formula & space group & system & functional & remark & result & expt. \\
\hline
InAlSbBi & R3m & - & DFT (PBE) & - & unit-cell edge length a 4.624 Å; unit-cell parameter c 22.61 Å & - \\
RuSrO$_3$ & Cmcm & - & DFT (PBEsol) & - & unit-cell edge length a 3.206 Å; lattice constant b 9.983 Å; unit-cell parameter c 7.389 Å & - \\
Ti$_3$ZrO$_8$ & C222 & Br atom occupying an O lattice site (Br$_{O}$) (site 2 of 3), 1 in every 24 substituted & DFT (PBE) & - & unit-cell edge length a 5.553 Å; lattice constant b 10.08 Å; unit-cell parameter c 5.568 Å; ⟨d⟩ from the doped site to its 3 NNs 2.553 Å; volumetric strain based on volume per atom 4.332 % & - \\
Sb$_2$FeGaO$_6$ & R3 & - & DFT (PBE) & - & unit-cell edge length a 5.652 Å; unit-cell parameter c 14.51 Å & - \\
LaSiGeTaO8 & I-4m2 & - & DFT (r2SCAN) & - & unit-cell edge length a 6.924 Å; unit-cell parameter c 6.100 Å; crystal density 6.229 g/cm3; mean NN distance 1.783 Å; min. internuclear distance 1.627 Å & - \\
CdGeO$_3$ & R$\bar{3}$c & - & DFT (r2SCAN) & - & unit-cell edge length a 5.273 Å; unit-cell parameter c 12.93 Å; crystal density 7.459 g/cm3; mean NN distance 1.972 Å; min. internuclear distance 1.914 Å & CdGeO3 (diopside type, C2/c): density 5.7 g/cm³ (direct density measurement) \\
WTe$_2$ & - & 2D sheet & DFT (PBEsol) & - & unit-cell edge length a 3.487 Å; mean NN distance 2.708 Å; distance between the outermost atomic planes 3.622 Å; average distance between W and its 6 nearest neighbours 2.708 Å & - \\
IrAgCuAl9 & P4mm & - & DFT (PBEsol) & - & unit-cell edge length a 3.928 Å; unit-cell parameter c 11.75 Å & - \\
Hg$_3$Li & P6$_3$/mmc & +1.2% biaxial strain in the (0001) plane & DFT (PBEsol) & - & unit-cell edge length a 6.318 Å; unit-cell parameter c 4.712 Å & unstrained Hg3Li (Ni3Sn type, hexagonal, P63/mmc): a = 6.253, c = 4.804 Å \\
KSb$_2$ & C2/m & - & DFT (r2SCAN) & - & unit-cell edge length a 13.46 Å; lattice constant b 4.177 Å; unit-cell parameter c 8.558 Å; crystal density 4.020 g/cm3; mean NN distance 3.118 Å; β (conventional cell) 103.9 ° & a = 14.055, b = 4.233, c = 7.053 Å (single crystal, 120 K, single-crystal X-ray diffraction, on the paper's own axes) \\
tetragonal ZrO$_2$ & - & Hf atom occupying a Zr lattice site (Hf$_{Zr}$), 1 in every 8 substituted & DFT (PBE) & - & unit-cell edge length a 3.618 Å; unit-cell parameter c 5.275 Å; ⟨d⟩ from the doped site to its 4 NNs 2.072 Å; volumetric strain based on volume per atom -0.231 % & - \\
Mo$_2$Nb & P$\bar{3}$m1 & Sn atom occupying a Nb lattice site (Sn$_{Nb}$), 25% Sn doping, in-plane biaxial strain of +2.4%, (0001) orientation (pseudocubic {111}) & DFT (PBEsol) & - & unit-cell edge length a 4.575 Å; unit-cell parameter c 2.729 Å; ⟨d⟩ from the doped site to its 8 NNs 2.830 Å; volumetric strain based on volume per atom 1.121 % & - \\
Mn$_3$Cd$_2$O$_8$ & P6$_3$mc & - & DFT (PBE) & - & unit-cell edge length a 5.902 Å; unit-cell parameter c 10.36 Å & - \\
Y2ScAlO6 & - & (11-20) film, about 8 Å thick & DFT (PBEsol) & - & unit-cell edge length a 5.370 Å; lattice constant b 7.661 Å; mean NN distance 1.965 Å; distance between the outermost atomic planes 7.147 Å & - \\
In$_2$ZnGeO$_6$ & R$\bar{3}$ & - & DFT (PBE) & - & unit-cell edge length a 5.421 Å; unit-cell parameter c 13.70 Å & - \\
B$_9$GeAl$_2$Sb$_{12}$ & P3m1 & intermediate pair & DFT (PBEsol) & doubtful: the cells may differ in a second way, such as a distortion that only some of them made, so their differences needn't come from the stated change & unit-cell edge length a 7.531 Å; unit-cell parameter c 19.50 Å; closest separation of the Ge atom pair 5.697 Å & - \\